{"compound": "LuAlB8", "space_group": "Cmmm", "method": "PBE", "mass per unit volume [g/cm3]": 4.88, "decomposition energy ΔE_d (compound minus competing phases) [meV/atom]": 202, "atomisation energy per atom [eV per atom]": 5.86, "N(E_F) [per eV per atom]": 0.16}
{"compound": "O5Pb2Te", "space_group": "C2/c", "method": "HSE06", "calculated energy band gap [eV]": 3.37}
{"compound": "(PH4)(HF2)", "space_group": "Cmme", "method": "r2SCAN+D4", "calculated minimum direct band gap [eV]": 6.98}
{"compound": "Bi2MgSrZn", "space_group": "P3m1", "method": "HSE06+D3", "calculated minimum direct band gap [eV]": 0.22, "mass per unit volume [g/cm3]": 6.91, "decomposition energy ΔE_d (compound minus competing phases) [meV/atom]": 27}
{"compound": "O7P2V", "space_group": "Fdd2", "method": "r2SCAN+U", "formation energy [eV per atom]": -2.43}
{"compound": "Sr3Pd4Pt2Zn6", "space_group": "I4/mmm", "method": "r2SCAN+rVV10", "magnetic moment per atom [μB/atom]": 0.00}
{"compound": "CoO4Ru", "space_group": "I41md", "method": "r²SCAN", "transport spin polarization for the optimal current direction [%]": 0.0, "largest altermagnetic band splitting [eV]": 0.00, "average altermagnetic spin splitting [eV]": 0.000, "energy gain of the most stable altermagnetic configuration over the lowest non-altermagnetic one [meV per magnetic atom]": -9.4}
{"compound": "alpha-lithium ferrite", "method": "r2SCAN+U", "average volume per atom [Å³ per atom]": 10.4, "experimental value": "volume = 10.28 Å³/atom (diffraction)"}
{"compound": "Li2NbO6Ru", "space_group": "R3", "method": "r²SCAN", "formation energy [eV per atom]": -2.11}
{"compound": "Ni3Rb2Se4", "space_group": "Fddd", "method": "r²SCAN", "calculated minimum direct band gap [eV]": 0.87}
{"compound": "FeO3Tl", "space_group": "Pnma", "method": "r²SCAN", "average volume per atom [Å³ per atom]": 11.4, "experimental value": "volume = 11.28 Å³/atom (diffraction)"}
{"compound": "Gd2O12U3", "space_group": "P-3m1", "method": "the learned potential PET-OMATPES, at its own relaxed structure and not DFT's", "volume after relaxation with a machine learning potential [Å³ per atom]": 13.80, "MLIP formation energy (MLIP-relaxed structures) [eV per atom]": -3.396, "MLIP energy above competing phases (MLIP-relaxed structures) [meV/atom]": 93}
{"compound": "AuBe5-type Ni5Zr", "method": "r²SCAN", "highest magnetic moment on any atom [Bohr magnetons]": 0.71, "saturation magnetization [T]": 0.25, "absolute spin polarisation at the Fermi level [%]": 63, "FM stabilisation energy against the most favourable competing order [meV per magnetic atom]": 66}
{"compound": "Ba3P14", "space_group": "C2", "method": "an optimally tuned hybrid (PBE-based, with a spin-orbit correction)", "calculated lowest direct band gap minus fundamental band gap from the optimally tuned hybrid [eV]": 0.00}
{"compound": "BaGa2O7Sb2", "space_group": "R32", "method": "r²SCAN", "formation energy [eV per atom]": -2.03}
{"compound": "CaF5NaV", "space_group": "C2/m", "method": "r2SCAN+U", "average volume per atom [Å³ per atom]": 14.0}
{"compound": "EuAsO4", "space_group": "I41/a", "method": "r²SCAN", "mass per unit volume [g/cm3]": 6.60, "decomposition energy ΔE_d (compound minus competing phases) [meV/atom]": -210, "atomisation energy per atom [eV per atom]": 5.04}
{"compound": "O5Pb3Si", "space_group": "R3", "method": "r2SCAN+rVV10", "average volume per atom [Å³ per atom]": 15.6}
{"compound": "CsF3", "space_group": "Pnnm", "method": "r²SCAN", "formation energy [eV per atom]": -1.55}
{"compound": "Tl2HgSb2Te5", "space_group": "R3m", "method": "r2SCAN+rVV10", "formation energy [eV per atom]": -0.20}
{"compound": "AlCoHgO4", "space_group": "Imma", "method": "PBE", "shear modulus G [GPa]": 53, "E-modulus [GPa]": 144}
{"compound": "Cu3VO4", "space_group": "I-42m", "method": "PBE", "magnetic moment per atom [μB/atom]": 0.00}
{"compound": "Cl6CsKSr2", "space_group": "Immm", "method": "r2SCAN+rVV10", "formation energy [eV per atom]": -2.66}
{"compound": "HfNO2Y", "space_group": "P1", "method": "r²SCAN", "magnetic moment per atom [μB/atom]": 0.00}
{"compound": "La2Pd2In", "space_group": "P4/mbm", "method": "PBE", "average volume per atom [Å³ per atom]": 25.2}
{"compound": "CaYbZn2In2", "space_group": "P-3m1", "method": "r²SCAN", "shear modulus G [GPa]": 36.4, "E-modulus [GPa]": 87}
{"compound": "TcMn2", "space_group": "Cmcm", "method": "r²SCAN", "highest magnetic moment on any atom [Bohr magnetons]": 3.58, "saturation magnetization [T]": 0.85, "absolute spin polarisation at the Fermi level [%]": 55, "FM stabilisation energy against the most favourable competing order [meV per magnetic atom]": -112.5}
{"compound": "CsO2Rb3", "space_group": "R-3m", "method": "r²SCAN", "average volume per atom [Å³ per atom]": 33.3}
{"compound": "Fe2GeSe5", "space_group": "C2", "method": "r²SCAN", "FM stabilisation energy against the most favourable competing order [meV per magnetic atom]": -417}
{"compound": "MnSi3U", "space_group": "I4mm", "method": "r²SCAN", "average volume per atom [Å³ per atom]": 16.1}
{"compound": "Al3Hf2V3Zr", "space_group": "R-3m", "method": "r²SCAN", "formation energy [eV per atom]": -0.31}
{"compound": "HLaOSe", "space_group": "P4/nmm", "method": "r²SCAN", "bulk modulus [GPa]": 26}